Calculated properties

At the vdW-DF level, SiO2 [P6_222] (at 4 GPa) shows an enthalpy relative to the P41212 phase of 42.47 meV per atom.
At the revPBE level, PtZrSe4 [P-3m1] shows a calculated band gap Eg of 0.00 eV.
According to DFT (PBEsol), ordered Nb0.5Ta0.5Si [Pmm2] (-2% uniaxial strain along [001]) has a volume per atom of 15.5 Å^3/atom.
According to DFT-LDA, MoSeS [C2/m] has a calculated band gap Eg of 0.80 eV. Measurements on MoSeS (P3m1) find an optical gap of 1.68 eV (film, 1 layer, photoluminescence).
At the DFT (r2SCAN) level, HfZr2TiO8 [Cmm2] shows a volume per atom of 12.1 Å^3/atom.
At the DFT (r2SCAN) level, SrCaTi2O6 [I-42m] (+0.5% uniaxial strain along [110]) shows an a-axis lattice constant of 5.454 Å, a c of 7.832 Å, a density ρ of 4.554 g/cm³, an avg. NN distance rNN of 2.067 Å, a shortest bond length from Ca to its first coordination sphere of 2.463 Å and a longest Ca–X distance (X = first-shell neighbor) of 2.727 Å.
At the SevenNet-0 (machine-learned potential) level, LuScAl2O6 [P4/mmm] shows a Hill-averaged shear modulus GH of 104.2 GPa, a VRH-averaged elastic modulus E of 270.1 GPa, an elastic constant C11 of 407.5 GPa, an elastic constant C12 of 127.9 GPa, an elastic constant C13 of 126.6 GPa and an elastic constant C33 of 405.4 GPa.
According to SevenNet-l3i5 (machine-learned potential), ThB12 [Fm-3m] (at 10 GPa) has a volume per atom of 8.1 Å^3/atom.
At the hybrid DFT (HSE06) level, In4P2AsSb [P-4m2] (+1.5% biaxial strain in the (001) plane) shows a calculated lowest direct bandgap of 0.411 eV.
At the DFT (PBE) level, HfTa2NbN4 [P-6m2] (P-6m2 order with 40% unlike pairs) shows a volume per atom of 10.9 Å^3/atom.
According to DFT (PBEsol), ordered Sn0.5Ge0.5 [R3m] (+1.5% biaxial strain in the (0001) plane) has an electronic DOS in a window of about ±0.2 eV centered on the Fermi energy of 0.129 states/eV per atom, a strain-induced change in total energy of 3.678 meV per atom and an average in-plane normal stress (+ tensile, − compressive) of 1.388 GPa.
According to SevenNet-0 (machine-learned potential), NaAg4P2 [R-3m] (remark: without LO-TO splitting) has a top zone-centre optical mode of 193 cm⁻¹.